## cubic Au2S (Pn-3m), at 1 GPa
DFT-PBE results
atomic volume: 25.3 A^3/atom
experimental value: Au2S (Pn-3m) at ambient pressure: volume = 21.09 Å³/atom (diffraction)

## rhombohedral MgSiO3 (R-3c)
DFT-PBEsol results
atomic volume: 10.4 A^3/atom
experimental value: MgSiO3 (Pbca): volume = 10.42 Å³/atom (diffraction)

## trigonal ZrSiC2 (P3m1)
MACE-MPA-0 (machine-learned potential) results
atomic volume: 13.4 A^3/atom

## tetragonal HgZn2Te3 (I-4m2)
Stillinger-Weber (force field) results
atomic volume: 30.1 A^3/atom